{"compound": "BaAgIn6", "space_group": "P4/mmm", "system": "Pd substituting for Ag, 1 in 4", "method": "r²SCAN", "a-axis length [angstrom]": 4.959, "c [angstrom]": 8.969, "mean dopant-site bond length (CN = 8) [angstrom]": 2.821, "ΔV/V (per-atom volumes) [%]": -1.143}
{"compound": "BaLaZn2Si2", "space_group": "P-3m1", "method": "r²SCAN", "a-axis length [angstrom]": 4.268, "c [angstrom]": 9.361}
{"compound": "Sr4RuMnO8", "space_group": "Cmmm", "system": "N substituting for O (next to 1 Mn), 1 in 16", "method": "r²SCAN", "remark": "not the ground state", "a-axis length [angstrom]": 5.470, "b lattice parameter [angstrom]": 12.56, "c [angstrom]": 5.467, "average distance from the dopant site to its nearest neighbor [angstrom]": 1.814, "ΔV/V (per-atom volumes) [%]": -0.440}
{"compound": "CoB2O4", "space_group": "C2/c", "method": "HSE", "remark": "not the ground state", "a-axis length [angstrom]": 9.366, "b lattice parameter [angstrom]": 5.585, "c [angstrom]": 4.431, "lattice parameter β (conventional cell) [degrees]": 107.4, "measured": "a = 9.346, b = 5.62, c = 4.433 Å (on the paper's own axes)"}